Computed values

compound & symmetry & system & functional & remark & result & expt. \\
\hline
BaLaFeTaO6 & I-4 & - & r2SCAN meta-GGA & - & density of states within about 0.2 eV of the Fermi level 0.375 states/eV per atom; spin polarisation near the Fermi level -100 %; largest spin moment on one atom 3.689 μB & - \\
triclinic Ga$_{2}$CdZnCu$_{2}$S$_{6}$ & P1 & +1.2% biaxial strain in the (001) plane & r²SCAN+D3(BJ) & - & mean electron mass 0.16 m_e & - \\
LaCo3CuC & P6/mmm & - & MACE-MPA-0 (machine-learned potential) & - & volume 12.9 Å³/atom & - \\
Ag2In2S3Te & C2 & - & DFT (PBEsol) & doubtful: the gap is so narrow that the bands may be inverted & mean electron mass 0.05 m_e & - \\
trigonal Ni$_{3}$Co$_{4}$Ag & P3m1 & -1.5% biaxial strain in the (0001) plane & HSE06 hybrid DFT & doubtful: the run may have ended in a false, metastable or unconverged electronic or spin state & net moment 1.30 μB/atom & - \\
tetragonal Ge$_{2}$Sn$_{3}$ZnO$_{6}$ & P4mm & at 0.5 GPa & GW (G₀W₀@r²SCAN) & - & calculated band gap 1.30 eV & - \\
trigonal Sn$_{4}$Rh & P3$_{1}$21 & - & DFT-LDA & - & density of states within about 0.4 eV of the Fermi level 0.330 states/eV per atom & - \\
Sr₂ZrIrO₆ & C2/m & - & r2SCAN meta-GGA & - & density of states within about 0.2 eV of the Fermi level 0.343 states/eV per atom; spin polarisation near the Fermi level -90.77 %; largest spin moment on one atom 0.524 μB & - \\
cubic Ni$_{4}$HfMg & F$\bar{4}$3m & -3.6% biaxial strain in the (001) plane, other dimensions held & r2SCAN meta-GGA & - & mean distance to the nearest neighbour 2.433 Å; shortest distance from Mg to its first shell of neighbours 2.713 Å; longest distance from Mg to its first shell of neighbours 2.862 Å & - \\
rhombohedral TaLaMg$_{2}$O$_{6}$ & R$\bar{3}$ & +1% uniaxial strain along [11-20] & N12 & doubtful & hole mass (harmonic mean over directions) 3.009 m_e & - \\
monoclinic CH$_{4}$N$_{2}$Te & P2$_{1}$/c & - & r²SCAN+D3(BJ) & - & energy of formation -0.10 eV/atom & - \\
monoclinic C$_{2}$H$_{6}$Cd & P2$_{1}$/c & - & HSE06+D3 & doubtful: two programs disagree under rVV10 & lattice constant c 7.921 Å & - \\
tetragonal MoZr$_{2}$Mg & P4/mmm & - & HSE06 hybrid DFT & doubtful: it includes the strain energy of another functional's geometry & energy of formation -0.01 eV/atom & - \\
orthorhombic GaIr$_{4}$Mn$_{3}$ & Pmmm & -2.4% biaxial strain in the (001) plane & HSE06 hybrid DFT & - & net moment 1.42 μB/atom & - \\
rhombohedral Sc$_{6}$TeO$_{12}$ & R$\bar{3}$ & at 12 GPa & HSE06 hybrid DFT & - & change in volume -5.760 % & - \\
rhombohedral NiTi & R$\bar{3}$m & - & RPA@r²SCAN & - & energy of formation -0.05 eV/atom & NiTi (B2, Pm-3m): formation enthalpy = -67 kJ/mol \\
tetragonal MgGeO$_{3}$ & P4mm & - & HSE06@PBE & - & calculated band gap 3.34 eV & MgGeO3 (Pbca): optical gap = 5.68 eV (polycrystal, 295 K, diffuse reflectance) \\
Y2Ni2CGe2 & C2/m & at 8 GPa & r2SCAN meta-GGA & - & lattice constant a 10.52 Å; lattice constant b 3.877 Å; lattice constant c 6.672 Å; density 7.030 g/cm³; mean distance to the nearest neighbour 2.148 Å; shortest distance from Ge to its first shell of neighbours 2.305 Å & - \\
tetragonal FeMg$_{6}$S$_{6}$O$_{2}$ & I4/mmm & - & PBEsol+SOC & - & net moment 0.13 μB/atom & - \\
CrFeH & Pmma & - & DFT (PBEsol) & - & elastic Debye temperature 815.2 K & - \\
tetragonal Zn$_{2}$NiRh$_{4}$Cr & P4/mmm & - & DFT (PBEsol) & - & density 10.64 g/cm³; mean distance to the nearest neighbour 2.574 Å; lattice constant a 3.836 Å; lattice constant c 6.926 Å; mean distance from the Zn site to its 8 nearest neighbours 2.584 Å & - \\
Pd2Sn & P63/mmc & - & r²SCAN-L & - & energy of formation -0.46 eV/atom & - \\
tetragonal BiIn & P4/nmm & +2% uniaxial strain along [110], other dimensions held & MACE-MPA-0 (machine-learned potential) & - & energy relative to the unstrained cell 1.585 meV/atom; uniaxial stress, positive in tension 0.805 GPa & - \\
monoclinic B$_{2}$Br$_{3}$I$_{3}$ & Pm & at 6 GPa & BLYP+D3(BJ) & - & calculated smallest direct gap 2.146 eV & - \\